Calculated properties

[GGA-PBEsol] tetragonal ordered NiZnSb₀.₅As₀.₅ (space group No. 99), ε_[001] = -0.5%, uniaxial (remark: without LO-TO splitting): top zone-centre optical mode = 237 cm⁻¹
[HSE06@PBE] orthorhombic Zn₅MgSe₆ (space group No. 25): computed lowest direct band-gap energy E_dir = 2.513 eV
[vdW-DF-C09] monoclinic ordered Hf₀.₇₅Zr₀.₂₅S₂ (space group No. 12), (100) in-plane biaxial strain of +3%, no out-of-plane cell relaxation: computed VBM–CBM gap = 0.87 eV
[GGA-PBE] tetragonal Cu₂SiO₄ (space group No. 141), (001)-plane biaxial strain: +0.8%: magnetic moment = 0.27 μB per atom
[GGA-PBE] tetragonal VNbN₂ (space group No. 123): atomic volume = 9.9 Å3/atom
[GGA-PBE] orthorhombic NbPb₂ScO₆ (space group No. 25), (010)-plane biaxial strain: -1.5%: atomic volume = 14.2 Å3/atom
[PET-OMat-S (machine-learned potential)] monoclinic Sn₄InPdAu₂ (space group No. 10): E_f = -0.21 eV atom⁻¹
[LDA] tetragonal Al₂YLaO₆ (space group No. 123): lowest ω_opt(Γ) (< 0 if imaginary) = -67.19 cm⁻¹
[PET-OMat-S (machine-learned potential)] tetragonal Cu₂Sc (space group No. 139), external pressure of 2.5 GPa: atomic volume = 14.8 Å3/atom
[SevenNet-l3i5 (machine-learned potential)] Ga2AlP3 (space group P3m1): stiffness matrix element C44 = 35.39 GPa
[LDA] orthorhombic NiPtFe₂ (space group No. 65), ε_[001] = -3%, uniaxial: magnetic moment = 1.55 μB per atom
[GGA-PBE] tetragonal Ti₄Co₄Si₇ (space group No. 139): atomic volume = 12.8 Å3/atom
[rSCAN] monoclinic ordered Si₀.₅Ge₂.₅N₄ (space group No. 6), (001)-plane biaxial strain: +3%: computed lowest direct band-gap energy E_dir = 2.239 eV
[GGA-PBEsol] hcp osmium: unit-cell parameter a = 2.724 Å, unit cell dimension c = 4.305 Å, ρ = 22.83 g/cm^3, average nearest-neighbor distance ⟨dNN⟩ = 2.666 Å; vs experimental value: a = 2.735, c = 4.318 Å (hcp), density = 22.48 g/cm³ (hcp, 298 K)
[PBE+D3(BJ)] tetragonal WPbN₂Se₂ (space group No. 99): ρ = 8.111 g/cm^3, average nearest-neighbor distance ⟨dNN⟩ = 2.287 Å, unit-cell parameter a = 3.909 Å, unit cell dimension c = 7.733 Å, mean distance d_avg of the 4 nearest atoms from the Pb site = 2.473 Å
[GGA-PBE] paraelectric lithium metaniobate (remark: doubtful: it includes the strain energy of another functional's geometry): E_f = -2.50 eV atom⁻¹; vs experimental value: LiNbO3 (R3c): formation enthalpy = -1338 kJ/mol, or -2.774 eV/atom
[PET-OMat-S (machine-learned potential)] orthorhombic Hg₂CoHf₃Y₃ (space group No. 38): Voigt–Reuss–Hill shear modulus = 21.25 GPa, E_Hill = 57.62 GPa
[LDA] orthorhombic Al₄NiPt₂Ir (space group No. 25) (remark: doubtful: it includes the strain energy of another functional's geometry): E_f = -0.86 eV atom⁻¹
[LDA] Cd2Hg3ZnTe6 (space group P3m1), P3m1 order with 10% unlike pairs: computed VBM–CBM gap = 0.00 eV
[GGA-PBE] rhombohedral NaScF₄ (sodium tetrafluoroscandate) (space group No. 166): stiffness matrix element C33 = 80.98 GPa, stiffness matrix element C44 = 33.12 GPa, Poisson's ratio (Voigt–Reuss–Hill average) = 0.294, polycrystalline P-wave velocity = 5.628 km/s, transverse sound velocity vt of the polycrystalline aggregate = 3.042 km/s, θD from elastic constants = 433.2 K
[r²SCAN] orthorhombic NbTl₃S₂Se₂ (space group No. 42): computed VBM–CBM gap = 1.80 eV
[GGA-PBE] orthorhombic LuLaMgGe₂ (space group No. 65): density of states N(E) averaged over approximately EF ± 0.2 eV = 0.300 states/eV per atom
[PET-MAD-S 1.6 (machine-learned potential)] WMo2Si6 (space group C222), +2% uniaxial strain along [100]: lowest ω_opt(Γ) (< 0 if imaginary) = 158.5 cm⁻¹
[GGA-PBEsol] rhombohedral Li₈PbO₆ (octalithium plumbate) (space group No. 148), (112̄0)-plane biaxial strain: -2%: atomic volume = 9.0 Å3/atom; vs experimental value: unstrained Li8PbO6 (R-3): volume = 9.24 Å³/atom (diffraction)
[GGA-PBEsol] orthorhombic Ca₃P₄ (space group No. 43): harmonic mean of the directional hole effective masses = 1.149 m_e
[vdW-DF2] 3R-MoSSe, ε_[112̄0] = +3%, uniaxial: atomic volume = 22.2 Å3/atom
[GGA-PBE] monoclinic MoTeC₂Se₂ (space group No. 10) (remark: doubtful: it includes the strain energy of another functional's geometry): E_f = 0.84 eV atom⁻¹
[r²SCAN] bcc elemental tantalum, external pressure of 8 GPa: atomic volume = 17.5 Å3/atom; vs experimental value: Ta (Im-3m) at ambient pressure: volume = 18.01 Å³/atom (diffraction)
[r²SCAN] hexagonal ordered W₀.₅Mo₀.₅S₂ (space group No. 187): computed VBM–CBM gap = 1.01 eV; vs experimental value: W0.5Mo0.5S2 (alloy, P63/mmc): band gap = 1.4 eV (photoluminescence at ambient conditions)
[GGA-PBE] tetragonal ordered PbZr₀.₅Ti₀.₅O₃ (space group No. 99): E_f = -2.42 eV atom⁻¹
[GGA-PBE] tetragonal ordered Zr₀.₅Hf₀.₅O₂ (space group No. 115): lowest ω_opt(Γ) (< 0 if imaginary) = 62.76 cm⁻¹
[SevenNet-0 (machine-learned potential)] cubic SnHfLaNaO₆ (space group No. 216): atomic volume = 13.7 Å3/atom